When Y6WO12 (space group R-3) (+3% biaxial strain in the (11-20) plane, other dimensions held) is calculated with HISS+SOC, the theoretical minimum direct band gap is 5.310 eV. We ran DFT (LDA) on cubic LaInF₆ (space group Fm3̄m) ((001) plane strained biaxially by +2%, remaining dimensions unchanged) and found that its theoretical minimum direct band gap is 5.624 eV. When tetragonal SnGeO₄ (space group I4̄m2) ((001) in-plane biaxial strain of -0.8%) is calculated with DFT-HSE06, the theoretical minimum direct band gap is 3.812 eV. When trigonal Rb₂PtC₂ (space group P3̄m1) is calculated with DFT-r2SCAN, the theoretical minimum direct band gap is 1.208 eV. We ran TPSSh on monoclinic KRbTl₂O₂ (space group Cm) ((010) plane strained biaxially by -2.4%, remaining dimensions unchanged) and found that its theoretical minimum direct band gap is 2.446 eV. We ran HSE06+D3(BJ) on hexagonal GeSiC₂ (space group P6̄m2) and found that its theoretical minimum direct band gap is 2.341 eV. When rhombohedral YSc₂AlN₄ (space group R3̄m) ((101̄0) in-plane biaxial strain of -0.8%) is calculated with AM05 (remark: doubtful: the gap is so narrow that the bands may be crossed or inverted), the theoretical minimum direct band gap is 1.123 eV. When Cu2BiAlOSe3 (space group P1) is calculated with r²SCANh, the theoretical minimum direct band gap is 1.654 eV. When FrRbK2OI2 (space group I4mm) is calculated with DSH, the theoretical minimum direct band gap is 4.267 eV. When orthorhombic GaAl₂P₃ (space group C222₁) is calculated with DFT-PBEsol, the theoretical minimum direct band gap is 1.468 eV. When GaAl2BAs4 (space group Amm2) is calculated with B1WC, the theoretical minimum direct band gap is 1.212 eV. We ran DFT-HSE06 on triclinic AgTeO (space group P1) ((001) in-plane biaxial strain of -1%) and found that its theoretical minimum direct band gap is 1.947 eV. We ran DFT-PBEsol on orthorhombic BaYAgSe₃ (space group Cmcm) and found that its theoretical minimum direct band gap is 1.479 eV. We ran mBJ on trigonal MgCdSSe (space group P3m1) (at p = 8 GPa) and found that its theoretical minimum direct band gap is 2.913 eV. We ran DFT-HSE06 on rhombohedral Mg₃Ga₂O₆ (space group R3m) and found that its theoretical minimum direct band gap is 4.402 eV. When Cs2SrCdCl6 (space group Fm-3m) (+1.6% biaxial strain in the (110) plane, other dimensions held) is calculated with DD-PBE0, the theoretical minimum direct band gap is 7.296 eV. We ran DFT-r2SCAN on monoclinic Sc₂GaAlN₄ (space group P2/m) and found that its theoretical minimum direct band gap is 1.513 eV. When orthorhombic PbTi₂O₅ (space group Pmmn) is calculated with DFT-r2SCAN, the theoretical minimum direct band gap is 2.918 eV. When monoclinic Ta₂WO₈ (space group Cm) is calculated with LAK, the theoretical minimum direct band gap is 2.777 eV. We ran GW (G0W0 from HSE06) on tetragonal RbKCdS₂ (space group I4̄m2) and found that its theoretical minimum direct band gap is 2.613 eV. When triclinic ZnScAlSe₃Te (space group P1) is calculated with r²SCAN0, the theoretical minimum direct band gap is 3.431 eV. Experimentally, unstrained CaF2 (fluorite, Fm-3m) has a smallest direct gap of 11.7 eV (single crystal, Γ15-Γ1 interband transition, above exciton peak, reflection spectra). When alpha-CaF₂ ((110) in-plane biaxial strain of +3%) is calculated with revPBE0, the theoretical minimum direct band gap is 10.39 eV. Measurements on CaMoO4 (I41/a) find a band gap of 3.87 eV (powder, optical band gap). When CaMoO4 (space group Cmcm) is calculated with evGW@r²SCAN, the theoretical minimum direct band gap is 7.051 eV. We ran DFT-HSE06 on monoclinic K₄BaSnSe₂Te₂ (space group Pm) and found that its theoretical minimum direct band gap is 1.837 eV. We ran WC on trigonal Ba₃OSe₂ (space group P3̄m1) (constrained to the Ba₃OS₂ lattice) and found that its theoretical minimum direct band gap is 1.757 eV. We ran DFT-r2SCAN on orthorhombic Cu₂CdSiSe₂Te₂ (space group Fmm2) and found that its theoretical minimum direct band gap is 0.565 eV. We ran DFT-HSE06 on MgCd6SeTe6 (space group R3m) and found that its theoretical minimum direct band gap is 1.569 eV and its hole effective mass (harmonic mean over directions) is 0.286 mₑ. We ran r²SCAN0 on trigonal SrCaAg₂P₂ (space group P3̄m1) and found that its theoretical minimum direct band gap is 1.853 eV. Experimentally, unstrained ZnTiO3 (R-3) has a band gap of 3.06 eV. When LN-type ZnTiO₃ ((0001) in-plane biaxial strain of +1.5%) is calculated with rev-vdW-DF2, the theoretical minimum direct band gap is 2.951 eV. When tetragonal RbMgAgTe₂ (space group I4̄m2) (uniaxial ε_[001] = +1%, ε_⊥ = 0) is calculated with DFT-PBEsol, the theoretical minimum direct band gap is 1.470 eV. We ran mBEEF on orthorhombic CaMgPd₂O₆ (space group Amm2) and found that its theoretical minimum direct band gap is 1.592 eV. We ran DFT-HSE06 on MgHg2Zn3Te6 (space group P3m1) and found that its theoretical minimum direct band gap is 1.135 eV.